DFT results

HSE06@PBE gives Hg1 Mg1 S4 Zn2 in P3m1, no. 156 (-2.4% biaxial strain in the (0001) plane) a computed smallest direct gap of 1.812 eV.
When CsI (Pm-3m) is measured, the band gap is 6.2 eV. HSE06@PBE gives B2 caesium iodide a computed smallest direct gap of 4.668 eV.
HSE06+D3(BJ)-ATM gives Ga2PN in P-4m2 (at 4 GPa) a computed smallest direct gap of 0.346 eV.
hybrid DFT (HSE06) predicts that nitrate of soda (NaNO3) in R32, no. 155 (+2.25% shear strain between [1-100] and [0001]) has a computed smallest direct gap of 5.367 eV.
DFT (PBEsol) predicts that a freestanding sheet of Nb1 Re1 S2 Te2 has a computed smallest direct gap of 1.124 eV.
Experiment gives unstrained ZnS (4H, P63mc) a band gap of 3.85 eV. DFT (PBE) predicts that 4H-zinc monosulfide (+1.5% biaxial strain in the (0001) plane, other dimensions held) has a computed smallest direct gap of 2.062 eV.
When unstrained SiC (3C, F-43m) is measured, the smallest direct gap is 6.0 eV (298 K). DFT (PBEsol) predicts that 2H-carborundum (+2.4% biaxial strain in the (10-10) plane) has a computed smallest direct gap of 3.755 eV.
As measured, CaF2 (fluorite, Fm-3m) has a smallest direct gap of 11.7 eV (single crystal, Γ15-Γ1 interband transition, above exciton peak, reflection spectra). PBE0@PBE predicts that calcium difluoride (CaF2) in Pnma, no. 62 has a computed smallest direct gap of 10.78 eV.
optB88-vdW gives hexagonal antiperovskite SbBa3N in P63/mmc a computed smallest direct gap of 0.715 eV.
HSE06@PBE predicts that LaLuTa2O8 in C2 (-1% biaxial strain in the (001) plane) has a computed smallest direct gap of 5.980 eV.
When InP (P63mc) is measured, the band gap is 1.42 eV (nanostructure, 300 K, photoluminescence). PBEsol+D3(BJ) gives wurtzite InP in P63mc a computed smallest direct gap of 0.792 eV.
HSE06@PBE predicts that tetragonal sodium tetrahydroaluminate (-4.5% biaxial strain in the (001) plane) has a computed smallest direct gap of 5.846 eV.
DFT (r2SCAN) gives Al2 B1 N3 in P63mc, no. 186 (at 4 GPa) a computed smallest direct gap of 5.302 eV.
HSEsol gives a freestanding sheet of Sb3 Sc1 Se1 Te5 a computed smallest direct gap of 1.517 eV.
DFT (PBE) predicts that Si7 Sn1 in Amm2, no. 38 has a computed smallest direct gap of 0.339 eV.
When unstrained SnO (P4/nmm) is measured, the smallest direct gap is 2.27 eV. rev-vdW-DF2 gives α-SnO in P4/nmm (+3% biaxial strain in the (001) plane, other dimensions held) a computed smallest direct gap of 1.929 eV.
In experiments on C (Fd-3m), the smallest direct gap is 7.3 eV (ultraviolet reflectance with Kramers-Kronig analysis). GW (G0W0 from PBE) gives C in Fd-3m a computed smallest direct gap of 7.390 eV.
PBE0 predicts that Hf3 O8 Sn1 in P-43m, no. 215 has a computed smallest direct gap of 6.564 eV.
vdW-DF-cx gives Mo3 S8 W1 in Cm, no. 8 (+1% uniaxial strain along [010]) a computed smallest direct gap of 1.347 eV.
HSE06@PBE predicts that cristobalite-type boron orthophosphate has a computed smallest direct gap of 9.791 eV.
HSE06@PBE gives a freestanding sheet of cadmium diiodide (CdI2) a computed smallest direct gap of 3.566 eV.
DFT (PBEsol) predicts that cubic perovskite caesium calcium fluoride (+2% biaxial strain in the (001) plane) has a computed smallest direct gap of 6.952 eV.
HSE06@PBE gives Ga4 S1 Se3 in P3m1, no. 156 (+2% uniaxial strain along [1-100], other dimensions held) a computed smallest direct gap of 1.419 eV.
PBEsol0 gives SnGeSb4Te8 in Cm (-1% uniaxial strain along [001]) (remark: doubtful: the step to a band edge, which was taken from another method's bands, may not hold here) a computed smallest direct gap of 1.006 eV.
Measurements on Al0.75Ga0.25N (alloy, wurtzite, P63mc) find a band gap of 5.25 eV (film, 300 K, deep-UV photoluminescence). DFT (r2SCAN) predicts that Al3 Ga1 N4 in P3m1, no. 156 (+1.6% uniaxial strain along [0001], other dimensions held) has a computed smallest direct gap of 3.707 eV.
Experimentally, YTaO4 (C2/c) has an optical gap of 5.0 eV (single crystal, absorption edge from Tauc plots of polarized transmittance). DFT (PBEsol) predicts that yttrium orthotantalate (YTaO4) in P21/c, no. 14 has a computed smallest direct gap of 2.727 eV.
GW (G0W0 from PBEsol) gives ellisite (Tl3AsS3) (at 4 GPa) a computed smallest direct gap of 0.980 eV.
optB88-vdW gives C2 Ge1 Si1 in P-6m2, no. 187 a computed smallest direct gap of 1.481 eV.
DFT (PBE) gives ScBiAl2O6 in R3 (on the lattice of ScInAl2O6) a computed smallest direct gap of 3.172 eV.
PBE0 predicts that Al1 Ga3 In2 N6 in P31m, no. 157 has a computed smallest direct gap of 3.124 eV.
HSE06@PBE gives Ba3 Ga1 O7 P1 in P63mc, no. 186 a computed smallest direct gap of 4.892 eV.
GLLB-SC predicts that Al1 B6 N7 in Fmm2, no. 42 (at 1 GPa) has a computed smallest direct gap of 6.102 eV.